Computed values

| Crystal | Symmetry | Case | Functional | Result | observed |
|---|---|---|---|---|---|
| LaOS | Cmce | - | DFT-PBE | enthalpy of formation -2.64 eV/atom | - |
| dimorphite (tetraarsenic trisulfide) | - | - | r2SCAN+D4 | enthalpy of formation -0.13 eV/atom | - |
| U4O11 | C2/m | - | r2SCAN+U | cell volume per atom 14.8 Å3/atom | - |
| Sr2TiO4 | P21/c | (010) surface | DFT (r2SCAN) | surface energy per unit area 0.84 J/m^2 | - |
| β-Ag2Te | P21/c | - | r2SCAN+rVV10 | shear modulus of elasticity 16 GPa; tensile modulus 41 GPa | - |
| GeSi2O6 | I212121 | - | hybrid DFT (HSE06) | calculated electronic band gap 6.71 eV | - |
| Ge2SeS | Pmc21 | - | r2SCAN+rVV10 | enthalpy of formation -0.24 eV/atom | - |
| Li2NiO3 | C2/m | - | DFT-PBE | calculated direct band gap 1.13 eV | - |
| NaFeS2 | I-42d | - | hybrid DFT (HSE06) | enthalpy of formation -0.93 eV/atom | - |
| CsScCl3 | P63/mmc | - | DFT (r2SCAN) | maximum local moment m_max 0.31 Bohr magnetons; μ_0M 0.00 T; magnitude of the spin polarization at the Fermi level 0.0 %; energetic preference for ferromagnetism over the lowest-lying alternative ordering -13 meV per magnetic atom | - |
| RbBi2IF6 | Imm2 | - | hybrid DFT (HSE06) | calculated electronic band gap 4.29 eV | - |
| perovskite-type LaRh3B | - | - | DFT-PBE | cell volume per atom 15.7 Å3/atom | volume = 15.42 Å³/atom (diffraction) |